Computed values

| crystal | space group | case | theory | remark | result | experimental value |
|---|---|---|---|---|---|---|
| AuAs3O8 | C2/m | - | DFT (PBEsol) | doubtful | mean high-frequency relative permittivity 4.703; static refractive index n(0) averaged over directions 2.169 | - |
| sodium yttrium silver chloride NaYAg2Cl6 | R3, #146 | P = 6 GPa | GW (G0W0 from HSE06) | - | calculated minimum vertical band gap 5.559 eV | - |
| Bi2CuAuO2S2 | P-4m2, #115 | - | rev-vdW-DF2 | doubtful: the gap is so narrow that the bands may be inverted | harmonic average of the effective mass of holes over crystal directions 0.445 m₀ | - |
| Ga4Al4Se7S | P3m1 | - | r2SCAN+D3(BJ) | - | formation energy per atom -0.77 eV/atom | - |
| gold gallium telluride Au2GaTe3 | Cc, #9 | - | DFT (PBEsol) | - | a-axis lattice constant 7.566 Å; lattice parameter b 13.14 Å; unit-cell parameter c 7.513 Å; ρ 7.980 g/cm³; mean nearest-neighbour (NN) spacing 2.653 Å; angle β between the conventional lattice vectors a and c 109.4 ° | - |
| Mo2Re2S5TeSe2 | Pm | - | r2SCAN+D3(BJ) | - | V/N 19.3 Å³/atom | - |
| Ga2CuRh2MnTi2 | P-4m2, #115 | - | HSE06 hybrid DFT | without LO-TO splitting | ω_max(Γ) 315 cm-1 | - |
| ordered Mg0.5Zn0.5O | Pmn2_1, #31 | - | rigid-ion Morse (force field) | - | V/N 11.8 Å³/atom | - |
| Sc2Ge2Se7 | C2/m, #12 | - | MACE-MPA-0 (machine-learned potential) | without LO-TO splitting | ω_max(Γ) 207 cm-1 | - |
| SrAl2O4 | P21 | -1.5% biaxial strain in the (100) plane | DFT (PBEsol) | - | strain energy per atom 2.564 meV/atom; mean in-plane stress (negative in compression) -1.832 GPa | - |
| α-Ga4GeO8 | - | under uniaxial strain of +3% in the [010] direction | r2SCAN meta-GGA | - | a-axis lattice constant 12.05 Å; lattice parameter b 3.102 Å; unit-cell parameter c 9.351 Å; ρ 5.554 g/cm³; mean nearest-neighbour (NN) spacing 1.861 Å; minimum distance from O to its nearest neighbors 1.829 Å | Ga4GeO8 (C2/m): a = 12.169, b = 3.005, c = 9.414 Å (diffraction, on the paper's own axes) |
| Zr4N2O5 | I4cm, #108 | (110) biaxial strain, ε = +2% | r2SCAN meta-GGA | - | lattice strain Δd/d_0 of the (110) planes -1.531 % | - |
| C7H8O2Te | P-1, #2 | P = 2 GPa | DFT-LDA | - | harmonic average of the effective mass of holes over crystal directions 1.584 m₀ | - |
| ordered W0.75Mo0.25N | Pmm2, #25 | - | DFT (PBEsol) | - | V/N 10.0 Å³/atom | - |
| tin bismuth telluride SnBiTe3 | P2_1/m, #11 | - | HSE06 hybrid DFT | doubtful: it includes the strain energy of another functional's geometry | formation energy per atom -0.19 eV/atom | - |
| Mn-Nb-Fe compound Mn3NbFe2 | P4/mmm, #123 | - | r2SCAN+rVV10 | - | V/N 13.7 Å³/atom | - |
| WMoS4 | Cmm2 | - | r2SCAN+D3(BJ) | - | V/N 18.2 Å³/atom | - |
| HfTi2SiC4 | P3m1 | - | RPA@r2SCAN | - | formation energy per atom -0.19 eV/atom | - |
| P2TeO8 | C2/m, #12 | - | revPBE0+SOC | - | calculated electronic band gap 4.12 eV | - |
| SnHfS3Se | Cm, #8 | under uniaxial strain of -2.4% in the [010] direction | v2-sregTM | - | average DOS within approximately ±0.2 eV of the Fermi level 0.098 states/eV per atom | - |
| WHf2Si2Ge | Cmmm, #65 | - | DFT (PBEsol) | doubtful: it relaxed to a cell whose proportions differ from the given one's by over 8% | B_0 155 GPa | - |
| magnesium gold phosphide Mg2Au5P2 | P4/mmm, #123 | - | MS-B86bl | - | average DOS within approximately ±0.2 eV of the Fermi level 0.211 states/eV per atom | - |
| La-Cu-Au compound La2Cu2Au3 | C2/m, #12 | P = 2 GPa | DFT (PBEsol) | - | V/N 19.7 Å³/atom | - |
| manganese palladium platinum oxide MnPdPtO6 | P-31m, #162 | - | revPBE0 | not the ground state | maximum local spin moment 3.192 Bohr magnetons | - |
| Ta-Co compound TaCo5 | Cmmm, #65 | magnetic moments reversed on every other (100) plane | r2SCAN meta-GGA | - | magnetic moment 0.00 μ_B/atom | - |
| MnFe2MgN | P4/mmm | +2% biaxial strain in the (001) plane | r2SCAN meta-GGA | doubtful: it relaxed to a cell whose proportions differ from the given one's by over 8% | V/N 12.4 Å³/atom | - |
| cesium hafnium iodide CsHfI3 | P6_3/mmc, #194 | - | DFT-LDA | - | average DOS within approximately ±0.2 eV of the Fermi level 0.579 states/eV per atom | - |
| barium zinc oxide BaZn7O8 | P3m1, #156 | - | DFT (PBEsol) | - | m_e* 0.17 m₀ | - |
| TiHfSi2C4 | P3m1, #156 | - | RPA@r2SCAN | - | formation energy per atom -0.14 eV/atom | - |
| Pd12In3Sn | P4/mmm | on the lattice of Ag12In3Sn | DFT (PBEsol) | - | average DOS within approximately ±0.4 eV of the Fermi level 0.843 states/eV per atom | - |
| spinel Ga2ZnO4 | - | (001) biaxial strain, ε = +0.5% | GFN1-xTB (tight binding) | - | V/N 11.7 Å³/atom | - |
| Ni-Ag compound Ni5Ag4 | I4/mmm, #139 | using the Pd5Ag4 cell parameters | DFT (PBEsol) | - | magnetic moment 0.29 μ_B/atom | - |